Calculated properties

Sc3NiIr (Pmmn) by r2SCAN => real relative permittivity (n² − k²) at 633 nm 2.0, ε″(633 nm) 19
C2H8Br2N4S2Se (P21/c) by r2SCAN+rVV10 => average volume per atom 14 Å3/atom; vs experiment: volume = 13.92 Å³/atom (diffraction)
Ni6SiAs (P4/mmm) by r2SCAN => ωp 2.92 eV, Fermi-surface rms average of vF 2.78 ×10⁵ m/s, figure of merit ρ0λ 17.1 ×10⁻¹⁶ Ω m², ωp,min 2.60 eV, largest principal value of ωp 3.07 eV, resistivity × MFP along the best axis 15.2 ×10⁻¹⁶ Ω m²
NiP4O12 (C2/c) by r2SCAN+U => B/G 1.45, longitudinal sound velocity 5.08 km/s, vt 3.05 km/s, mean acoustic wave velocity 3.37 km/s, Debye temperature (ΘD) 432 K, minimal lattice thermal conductivity (k_min) 1.2 W/(m K)
SrCaCuO2Br2 (I4mm) by r2SCAN+rVV10 shifted to the HSE06 gap => long-wavelength refractive index 2.00, clamped-ion dielectric permittivity ε(∞) 4.00, optical constant n at 589 nm 2.09, birefringence in the long-wavelength limit 0.224, birefringence value (Δn) at λ = 589 nm 0.314, Abbe number 13
Ca9In4H (I4/m) by r2SCAN => hyperbolic window width 0.00 eV, average interband ε₂ between 800 and 2500 nm 27
Cs3Nd2BiSe6 (C2/m) by r2SCAN+rVV10 => density of states effective mass for electrons 1.3 m_0, effective conduction band density of states (300 K) 3.8e+19 cm⁻³, energy separation to the next conduction band 0.33 eV, hole effective mass 1.6 m_0, effective hole mass for density of states calculations 5.2 m_0, effective density of states for holes at room temperature 3e+20 cm⁻³
TlCoF4 (C2/c) by r2SCAN+U => electron effective mass at 7° from the a axis 21 m_0, me*[010] 32 m_0